DFT results

rSCAN gives Pt₂NbW (Cmmm, No. 65) an atomic volume of 15.7 A^3/atom.

MACE-MPA-0 (machine-learned potential) predicts that Fe₉Ge (C2/m, No. 12) has an atomic volume of 12.0 A^3/atom.

PBEsol gives InSnAu₂Co (P3m1, No. 156) (spins alternating (0001) planes) an atomic volume of 18.7 A^3/atom.

PBEsol+D3(BJ) predicts that antiperovskite SnCa₃O (+1.5% biaxial strain in the (110) plane) has an atomic volume of 21.3 A^3/atom. Experiment gives unstrained SnCa3O (Pm-3m) a volume of 22.59 Å³/atom (diffraction).

r2SCAN+D4 gives C₂H₆Zn (P2₁/c, No. 14) (at 2 GPa) an atomic volume of 8.1 A^3/atom.

PBEsol gives Ge2Bi2Te5 (P1) (P1 order with 61% unlike pairs) an atomic volume of 31.1 A^3/atom.

MS-PBEl gives Cu₅MgS₅Se (P3m1, No. 156) (-0.75% biaxial strain in the (0001) plane) an atomic volume of 18.7 A^3/atom.

Stillinger-Weber (force field) gives Cd₆Se₄TeS (C222, No. 21) an atomic volume of 28.2 A^3/atom.

PBEsol gives Sn₃GaPt₂Ca₂ (Cm, No. 8) (at 0.5 GPa) an atomic volume of 21.3 A^3/atom.

PBEsol predicts that Fr2AgBr6 (Fm-3m) has an atomic volume of 32.7 A^3/atom.

PBEsol predicts that Ti4MoPt3 (P4/mmm) has an atomic volume of 15.3 A^3/atom.

r2SCAN predicts that L21 AlCo₂Ti (+1% uniaxial strain along [001]) has an atomic volume of 12.2 A^3/atom.

PET-OMat-S (machine-learned potential) gives CoTa₄Ti₅ (P4/mmm, No. 123) an atomic volume of 16.8 A^3/atom.

r2SCAN predicts that PdNiRh₄Zr₂ (Cmmm, No. 65) has an atomic volume of 15.0 A^3/atom.

MACE-MPA-0 (machine-learned potential) gives CoOsBa₂O₆ (Fm3̄m, No. 225) (remark: not the ground state) an atomic volume of 13.9 A^3/atom.

r2SCAN predicts that half-Heusler NiYSb (-1.6% biaxial strain in the (001) plane) has an atomic volume of 20.6 A^3/atom. Experimentally, unstrained NiYSb (F-43m) has a volume of 20.96 Å³/atom (diffraction).

PBEsol predicts that MgB₂GeO₆ (R3̄, No. 148) (at 2 GPa) has an atomic volume of 8.7 A^3/atom.

MACE-MPA-0 (machine-learned potential) predicts that Ni₃Co₄Ag (P3m1, No. 156) (-1.5% biaxial strain in the (0001) plane) has an atomic volume of 11.6 A^3/atom.

PBEsol predicts that LaCsO₂ (R3̄m, No. 166) has an atomic volume of 20.6 A^3/atom.

vdW-DF2 predicts that C₁₈H₁₂IN₃O₃ (P1̄, No. 2) has an atomic volume of 11.0 A^3/atom.

PET-OMAD-S (machine-learned potential) gives SnCu₂As₂ (I4̄2d, No. 122) an atomic volume of 20.3 A^3/atom.

optB88-vdW predicts that C20H28Br2O4 (P21/c) (at 4 GPa) has an atomic volume of 8.0 A^3/atom. Measurements on C20H28Br2O4 (P21/c) at ambient pressure find a volume of 9.72 Å³/atom (100 K, diffraction).

rev-vdW-DF2 predicts that CSe₂ (Pnma, No. 62) has an atomic volume of 28.6 A^3/atom.

BLYP gives HgPb₃S₄ (P4/mmm, No. 123) an atomic volume of 28.1 A^3/atom.